When Pt$_4$Ni$_5$ (space group I4/m) is calculated with PBEsol, the density of states within about 0.2 eV of the Fermi energy is 1.490 states/eV per atom, the spin polarisation of the electronic states near the Fermi level is -49.76 % and the maximum atom-resolved spin moment is 0.798 Bohr magnetons.
We ran GLLB-SC on B6As5Sb (space group Cm) (-2% biaxial strain in the (001) plane) and found that its hole effective mass m$_h$* harmonically averaged over directions is 0.237 m_0.
We ran HSE06 on Cu$_3$AgPb$_2$Te$_6$ (space group P1) (+3% uniaxial strain along [001], other dimensions held) and found that its calculated energy band gap is 0.00 eV.
When Ge$_4$Zn$_2$O$_4$Br$_3$Cl (space group P1) (at 2 GPa) is calculated with evGW0@r²SCAN, the calculated minimum vertical band gap is 3.557 eV.
When PuNi3 (space group R-3m) is calculated with r2SCAN, the calculated energy band gap is 0.00 eV.
When Ni$_2$Pd$_2$In$_5$Bi (space group P3m1) is calculated with HSE12s+SOC, the density of states within about 0.2 eV of the Fermi energy is 0.302 states/eV per atom.
We ran r²SCAN+rVV10 on Pb$_4$CdSe$_2$Te$_3$ (space group I4mm) (remark: doubtful) and found that its hole effective mass m$_h$* harmonically averaged over directions is 0.271 m_0.
We ran LDA on HfTi$_3$O$_8$ (space group C2/m) (remark: doubtful: it includes the strain energy of another functional's geometry) and found that its E$_f$ is -3.47 eV atom⁻¹.
We ran SCAN on Ga$_5$Al$_3$TeSe$_7$ (space group P3m1) (-0.75% biaxial strain in the (0001) plane) and found that its calculated minimum vertical band gap is 0.879 eV.
We ran r²SCAN+rVV10 on BaGe$_4$O$_9$ (space group P321) (+0.8% biaxial strain in the (11-20) plane) and found that its mean atomic volume is 13.3 Å³/atom. Experiment gives unstrained BaGe4O9 (P3) a volume of 13.17 Å³/atom (diffraction).
We ran HSE06+D3(BJ) on C$_4$H$_8$N$_{10}$O$_8$ (space group P$\bar{1}$) (+1.6% biaxial strain in the (010) plane) (remark: doubtful) and found that its hole effective mass m$_h$* harmonically averaged over directions is 8.715 m_0.
When MgIrAgIn (space group P4$_2$/mmc) is calculated with LDA (remark: doubtful: it includes the strain energy of another functional's geometry), the total energy with respect to the F$\bar{4}$3m-ordered phase is 5.638 meV atom⁻¹.
We ran PBEsol on Ag6SbPS6 (space group R3) and found that its E$_f$ is -0.11 eV atom⁻¹.
When Ti$_4$NiAg (space group P4/mmm) (-1% biaxial strain in the (110) plane) is calculated with PBEsol, the calculated energy band gap is 0.00 eV.
We ran SevenNet-0 (machine-learned potential) on Y3Ni2AuAl3 (space group P-62m) and found that its bulk modulus K is 87 GPa.
We ran AM05 on Sc$_2$Ru$_4$GaSn (space group P4/mmm) (remark: doubtful: it includes the strain energy of another functional's geometry) and found that its E$_f$ is -0.43 eV atom⁻¹.
We ran LDA on Li$_3$O$_2$ (space group R$\bar{3}$m) and found that its density of states within about 0.2 eV of the Fermi energy is 0.781 states/eV per atom.
We ran vdW-DF2 on Se (space group R$\bar{3}$m) (at 8 GPa) and found that its mean atomic volume is 24.5 Å³/atom. In the lab, Se (P21/c) at ambient pressure shows a volume of 29.81 Å³/atom (299 K, diffraction).
When ZrW$_2$TiC$_4$ (space group C2/m) is calculated with LDA, the density of states within about 0.2 eV of the Fermi energy is 0.318 states/eV per atom.
When Cu$_3$GaTe$_4$ (space group I$\bar{4}$2m) is calculated with PET-OMat-S (machine-learned potential), the minimum optical phonon frequency ω$_{min}$ at the Γ point (imaginary modes negative) is 53.17 cm^-1.
When Pb2MgCdSn2Se6 (space group C2) (-1% biaxial strain in the (010) plane) is calculated with HSE06, the calculated minimum vertical band gap is 0.780 eV, the strain energy per atom is 1.755 meV atom⁻¹ and the mean in-plane stress (negative in compression) is -1.029 GPa.
We ran SOGGA on Mn$_2$FePtNi$_2$ (space group P3m1) and found that its density of states within about 0.2 eV of the Fermi energy is 1.199 states/eV per atom, its spin polarisation of the electronic states near the Fermi level is -7.93 % and its maximum atom-resolved spin moment is 3.257 Bohr magnetons.
When TaSn$_4$S$_{10}$ (space group P$\bar{3}$m1) is calculated with LDA, the density of states within about 0.4 eV of the Fermi energy is 0.166 states/eV per atom.
We ran PBEsol on Pb$_4$ZnSeTe$_4$ (space group Cm) and found that its avg. NN distance at the Pb site (4 neighbors) is 3.116 Å.
When PdNi$_4$Ag (space group F$\bar{4}$3m) is calculated with SevenNet-l3i5 (machine-learned potential), the G$_{VRH}$ is 72.21 GPa, the E$_{VRH}$ is 193.5 GPa, the C11 is 276.7 GPa, the C12 is 164.0 GPa, the C44 is 85.24 GPa and the Voigt-Reuss-Hill Poisson ratio ν$_{VRH}$ is 0.340.
When Ca2Au5Al2 (space group P4/mmm) (+0.5% biaxial strain in the (100) plane) is calculated with r2SCAN, the strain energy per atom is 0.415 meV atom⁻¹ and the mean in-plane stress (negative in compression) is 0.558 GPa.
We ran PET-MAD-S 1.6 (machine-learned potential) on MgSnF$_6$ (space group P4/mmm) (P4/mmm order with 67% unlike pairs) and found that its total energy with respect to the Fm$\bar{3}$m-ordered phase is 80.46 meV atom⁻¹.
We ran mBEEF on L12 PdCu$_3$ (-2% uniaxial strain along [001]) and found that its calculated energy band gap is 0.00 eV. Measurements on unstrained PdCu3 (Fm-3m) find a band gap of 0 eV (a metal, no gap).
When AsSe (space group Cmc2$_1$) (at 4.5 GPa) is calculated with MVS, the density of states within about 0.4 eV of the Fermi energy is 0.272 states/eV per atom.
When Ba2AgMg4Al3 (space group P-4m2) is calculated with PBEsol, the E$_f$ is -0.09 eV atom⁻¹.
When FeIr$_4$ (space group C2/m) (-3% biaxial strain in the (001) plane, other dimensions held) is calculated with r2SCAN, the net magnetic moment μ is 0.00 μB per atom.
When Pt$_2$Re$_2$Se$_5$Te$_3$ (space group P3m1) is calculated with GAM, the calculated energy band gap is 0.00 eV.